crystal	space group	system	theory	remark	result	measured
In2GaAlSb4	R3m, rhombohedral	-	PET-MAD-S 1.6 (machine-learned potential)	-	bulk modulus 45 GPa	-
alpha-MoB2	P6/mmm, hexagonal	+2.25% shear strain between [0001] and [11-20]	r²SCAN	-	calculated band gap 0.00 eV	unstrained MoB2 (hexagonal, P6/mmm): band gap = 0 eV (metallic, no gap)
WMoGeSi3	Cm, monoclinic	+4.5% uniaxial strain along [100]	MS2	-	calculated band gap 0.00 eV	-
rhombohedral Sb	R-3m, rhombohedral	at 3 GPa	GGA-PBEsol	-	volume 28.1 Å³/atom	Sb (R-3m) at ambient pressure: volume = 30.14 Å³/atom (diffraction)
YAg2	I4/mmm, tetragonal	-	GGA-PBE	-	lowest optical phonon at the zone centre (negative if imaginary) 99.10 cm⁻¹	-
Ga3SbN4	P-43m, cubic	-	r²SCAN	-	density of states within about 0.2 eV of the Fermi level 0.220 states/eV per atom	-
rock salt VO	-	-	GGA-PBE	without LO-TO splitting	top optical phonon 210 cm-1	-
ferberite (FeWO4)	P2/c, monoclinic	-	r²SCAN+rVV10	-	net moment 0.67 μB/atom	-
pyrite-type OsS2	Pa-3, cubic	-	BLYP	-	calculated band gap 0.00 eV	optical gap = 2.0 eV (298 K)
V4CP2	P-62m	-1.5% uniaxial strain along [11-20]	GGA-PBE	-	density of states within about 0.4 eV of the Fermi level 0.643 states/eV per atom; energy relative to the unstrained cell 2.396 meV/atom; uniaxial stress, positive in tension -4.421 GPa	-
Sr2FeTeO6	I4/m, tetragonal	-	GGA-PBEsol	-	largest spin moment on one atom 3.435 μB	-
Pd6GeSi2	P-6, hexagonal	at 6 GPa	GGA-PBEsol	-	volume 13.8 Å³/atom	-
2H-WSe2	-	+1% biaxial strain in the (0001) plane	LDA	-	volume 19.9 Å³/atom	unstrained WSe2 (P63/mmc): volume = 20.15 Å³/atom (diffraction)
Mg3ZnO4	P3m1, trigonal	-3% biaxial strain in the (11-20) plane	PBE0	-	calculated band gap 4.68 eV	-
Li2BiNbO6	P4/m, tetragonal	at 8 GPa	SevenNet-0 (machine-learned potential)	-	volume 11.9 Å³/atom	-
In2NP	R3m, rhombohedral	-	GGA-PBEsol	-	density 5.658 g/cm³; mean distance to the nearest neighbour 2.267 Å; lattice constant a 3.819 Å; lattice constant c 19.14 Å; mean distance from the P site to its 4 nearest neighbours 2.479 Å	-
γ′-Fe4C	-	-	PET-OMat-S (machine-learned potential)	without LO-TO splitting	top optical phonon 656 cm-1	-
rhombohedral Ni3Se2	R32	-1.5% biaxial strain in the (0001) plane	LDA	-	density of states within about 0.2 eV of the Fermi level 0.404 states/eV per atom; energy relative to the unstrained cell 5.915 meV/atom; mean in-plane stress, positive in tension -4.704 GPa	-
BaSnHfZrO6	I-4, tetragonal	-	GGA-PBEsol	-	energy of formation -2.92 eV/atom	-
WMoO4	Cm	at 3 GPa	PBE+D3(BJ)	doubtful	mean electron mass 0.65 m_e	-
Au2ZnIn	P-6m2, hexagonal	at 0.5 GPa	LDA	-	volume 19.3 Å³/atom	-
HfZrN2	Fdd2, orthorhombic	-	MACE-MPA-0 (machine-learned potential)	-	transverse speed of sound in a polycrystal 3.780 km/s; elastic Debye temperature 546.8 K	-
CaMg2PBi	P3m1, trigonal	+1.2% biaxial strain in the (11-20) plane	GGA-PBEsol	-	lattice constant a 4.501 Å; lattice constant c 7.342 Å; density 4.280 g/cm³; mean distance to the nearest neighbour 2.761 Å; shortest distance from Mg to its first shell of neighbours 2.619 Å; longest distance from Mg to its first shell of neighbours 2.824 Å	-
CaTiCo10	P6/mmm	-	PET-OMat-S (machine-learned potential)	-	shear modulus (Hill average) 30.64 GPa; Young's modulus (Hill average) 85.62 GPa; elastic constant C11 163.6 GPa; elastic constant C12 140.7 GPa; elastic constant C13 95.01 GPa; elastic constant C33 271.3 GPa	-